According to rev-vdW-DF2, W3S2Se2Te2 (space group P3m1) (P3m1 chemical order, 0% hetero-pairs) has a theoretical electronic band gap of 0.00 eV. According to PBEsol+DMFT, D019 SnV3 has a theoretical electronic band gap of 0.00 eV. In experiments on SnV3 (Pm-3n), the band gap is 0 eV (a metal, no gap). According to PBE0@PBE, gallium(III) phosphide (space group R-3m) (shear strain of +1.5% between the [11-20] and [1-100] directions) has a theoretical electronic band gap of 1.99 eV. As measured, unstrained GaP (F-43m) has a band gap of 2.26 eV (300 K). According to DFT-LDA, ZrSi3O8 (space group Cmmm) has a theoretical electronic band gap of 2.78 eV.